Simulation summary

LuCoTe (F-43m, No. 216), temperature: 300, bands: hse06, carriers: holes, doping: 19 / strained cells' levels (r2SCAN, without spin-orbit coupling) / hole deformation potential: 2.1 eV
Ta₃Sn (Pm-3n, No. 223) / DFT-r2SCAN / mean atomic volume: 18.5 Å³/atom; vs lab value: volume 18.36 Å³/atom (diffraction)